Calculated properties

r²SCAN predicts that ZrSnSe4 (space group P-3m1) has a theoretical E_gap of 0.42 eV.

LDA gives Rb2GeSe3 (space group C2/m) (under biaxial strain of +1.5% in the (001) plane) a theoretical minimum direct energy gap of 1.471 eV.

GGA-PBEsol gives CaIn2Se4 (space group I-42m) a theoretical minimum direct energy gap of 1.034 eV.

AM05 gives Nb2CGa MAX phase (space group P63/mmc) an average volume per atom of 14.3 A^3/atom.

HSEsol gives zinc-blende GaAs a theoretical minimum direct energy gap of 0.934 eV. In the lab, GaAs (F-43m) shows a band gap of 1.43 eV (sphalerite, at Γ).

HSE06@PBE predicts that a two-dimensional (2D) nanosheet of In2GaSe3 (uniaxial ε = +0.5% along the shortest lattice translation) has an ionization energy of 6.25 eV.

LDA predicts that NiP2O6 (space group P-31m) (remark: not the ground state) has a largest atomic spin magnetic moment of 1.609 Bohr magnetons.

vdW-DF-C09 gives SnGeS2 (space group Pmc21) an E − E(Pmn21 ordering) of -2.896 meV atom⁻¹.

PET-MAD-S 1.6 (machine-learned potential) predicts that LiTi2O4 spinel ((001) in-plane biaxial strain of +4.5%, no out-of-plane cell relaxation) has an E_strained − E_unstrained of 37.25 meV atom⁻¹ and a mean biaxial stress (tension positive) of 11.72 GPa.

PBE+D3 gives Ag3AuCu2Sn2 (space group Amm2) a near-Fermi-level density of states (DOS, window half-width ≈ 0.2 eV) of 0.269 states/eV per atom.

PBE0@PBE gives ZnSiO3 (space group Ibam) (+1% biaxial strain in the (100) plane) a theoretical E_gap of 6.18 eV.

GGA-PBE gives alpha-ZnAl2S4 a crystallographic density D_x of 3.206 g/cm3, an avg. NN distance r_NN of 2.374 Å, an a-axis length of 10.09 Å and a mean Zn-site bond distance (CN = 4) of 2.353 Å. Experimentally, it has a density of 3.306 g/cm³ (spinel, X-ray density) and a = 9.988 Å (spinel, low-temperature form).

HSE06@PBE gives GeSi2C3 (space group P3m1) (on the lattice of PbSi2C3) a theoretical E_gap of 2.26 eV.

GGA-PBEsol predicts that Ti2CN (space group R-3m) ((0001) in-plane biaxial strain of +3%, no out-of-plane cell relaxation) has an avg. NN distance r_NN of 2.165 Å, a shortest Ti–neighbor distance in the first coordination shell of 2.163 Å and a distance from titanium to the furthest atom in its first coordination sphere of 2.171 Å.

GW (G₀W₀@PBE) predicts that cubic WO3 (under biaxial strain of +1% in the (001) plane) has a theoretical minimum direct energy gap of 1.901 eV. Experiment gives unstrained WO3 (P21/c) a smallest direct gap of 3.5 eV (direct optical gap, photoelectrochemical).

GGA-PBE gives HfSi2O6 (space group C2) an effective mass of electrons of 0.56 m0.

GGA-PBE gives Zr3CN2 (space group P-3m1) (under biaxial strain of -0.75% in the (11-20) plane) a near-Fermi-level density of states (DOS, window half-width ≈ 0.2 eV) of 0.300 states/eV per atom.

GGA-PBE predicts that Fe2PtPdNi8 (space group P2/m) (under biaxial strain of +3% in the (001) plane) has a near-Fermi-level density of states (DOS, window half-width ≈ 0.4 eV) of 1.127 states/eV per atom, a spin polarisation of the electronic states near the Fermi level of -60.36 %, a largest atomic spin magnetic moment of 2.996 Bohr magnetons, an E_strained − E_unstrained of 20.49 meV atom⁻¹ and a mean biaxial stress (tension positive) of 9.139 GPa.

PBE+D3(BJ) predicts that MoReS3Se (space group Pm) has an a-axis length of 5.486 Å, a b lattice parameter of 3.135 Å, a c-axis length of 12.30 Å, a crystallographic density D_x of 7.181 g/cm3, an avg. NN distance r_NN of 2.408 Å and a lattice angle β of the conventional cell of 90.55 deg.

HSE06@PBE predicts that LiCl (space group P63mc) (-1.6% biaxial strain in the (0001) plane) has a theoretical minimum direct energy gap of 7.415 eV. In the lab, unstrained LiCl (NaCl structure, Fm-3m) shows a band gap of 9.5 eV (approximate value).

MACE-MPA-0 (machine-learned potential) predicts that HgMg4S3Se2 (space group R3m) has a frequency of the lowest Γ-point optical mode (negative values denote imaginary frequencies) of 22.48 cm^-1.

Stillinger-Weber (force field) gives zinc-blende ZnS (space group F-43m) (-2.4% uniaxial strain along [110], other dimensions held) an E_strained − E_unstrained of 4.934 meV atom⁻¹ and a σ_uniaxial (tensile > 0) of -3.806 GPa.

GGA-PBE gives BaCoSO (space group Cmcm) a near-Fermi-level density of states (DOS, window half-width ≈ 0.2 eV) of 0.467 states/eV per atom, a spin polarisation of the electronic states near the Fermi level of -85.53 % and a largest atomic spin magnetic moment of 2.350 Bohr magnetons. In experiments on it, the ordered moment is 2.75 μB (orthorhombic, BaZnSO type, for Co, neutron powder diffraction).

r2SCAN+rVV10 predicts that Sn2PtS5Se (space group P3m1) (-1% uniaxial strain parallel to [0001]) (remark: doubtful: it includes the strain energy of another functional's geometry) has an E_strained − E_unstrained of 2.294 meV atom⁻¹.